{"compound": "ScInN2", "space_group": "P4/mmm", "system": "-0.5% uniaxial strain along [110]", "method": "LAK", "calculated minimum direct energy gap [eV]": 1.571}
{"compound": "BiSbSeTe2", "system": "freestanding sheet", "method": "optB86b-vdW", "calculated minimum direct energy gap [eV]": 1.047}
{"compound": "ZrSnO4", "space_group": "C2, monoclinic", "method": "HSE06@PBE", "calculated minimum direct energy gap [eV]": 4.380}
{"compound": "Y2Sc3InN6", "space_group": "C2/m", "method": "PBE0", "calculated minimum direct energy gap [eV]": 3.181}
{"compound": "δ-GaSe", "system": "ε_biax = +2.4% in the (0001) plane, all other strains zero", "method": "HSE06@PBE", "calculated minimum direct energy gap [eV]": 1.047, "experiment": "GaSe (P63mc): band gap = 3.5 eV (film, 1 layer, 77 K, scanning tunnelling spectroscopy)"}
{"compound": "AlBN2", "space_group": "P3m1, trigonal", "system": "sheared by +1.5% between the [1-100] and [11-20] axes", "method": "GW (G₀W₀@PBE)", "calculated minimum direct energy gap [eV]": 6.464}
{"compound": "Ga3PAs2", "space_group": "Imm2, orthorhombic", "system": "sheared by +1.12% between the [010] and [100] axes", "method": "HSE06@PBE", "calculated minimum direct energy gap [eV]": 1.699}
{"compound": "ZnSnO3", "space_group": "R32", "system": "at 10 GPa", "method": "PBE0@PBE", "calculated minimum direct energy gap [eV]": 4.120, "experiment": "ZnSnO3 (R-3) at ambient pressure: band gap = 3.7 eV (powder, optical absorption)"}
{"compound": "SnSiSb2", "space_group": "R3m", "method": "r²SCAN+rVV10", "remark": "doubtful: the gap is so narrow that the bands may be crossed or inverted", "calculated minimum direct energy gap [eV]": 0.595}
{"compound": "GeSi2O6", "space_group": "C222", "system": "+2.4% biaxial strain in the (001) plane, other dimensions held", "method": "HSE06@PBE", "calculated minimum direct energy gap [eV]": 6.331}
{"compound": "MgZnO2", "space_group": "R3m", "method": "revPBE", "calculated minimum direct energy gap [eV]": 1.654, "experiment": "MgZnO2 (alloy, P63mc): band gap = 4.5 eV (film)"}
{"compound": "SiGeC14", "space_group": "Imm2", "system": "+0.75% biaxial strain in the (100) plane", "method": "HSE06@PBE", "calculated minimum direct energy gap [eV]": 2.365}
{"compound": "Ta3NbN4", "space_group": "C2, monoclinic", "method": "GW (G₀W₀@PBE)", "calculated minimum direct energy gap [eV]": 1.017}
{"compound": "Li2N2S3O3", "space_group": "C2, monoclinic", "method": "r²SCAN0+D4", "calculated minimum direct energy gap [eV]": 2.715}
{"compound": "rocksalt ZnO", "space_group": "Fm-3m, cubic", "system": "under biaxial strain of +1.5% in the (001) plane", "method": "GW (G₀W₀@PBE)", "calculated minimum direct energy gap [eV]": 2.769, "experiment": "unstrained ZnO (wurtzite, P63mc): band gap = 3.4 eV (300 K)"}
{"compound": "chalcopyrite MgSiN2", "system": "under uniaxial strain of +3% in the [110] direction", "method": "GW (G₀W₀@PBE)", "calculated minimum direct energy gap [eV]": 5.056, "experiment": "MgSiN2 (Pna21): smallest direct gap = 6.35 eV (film, optical transmittance)"}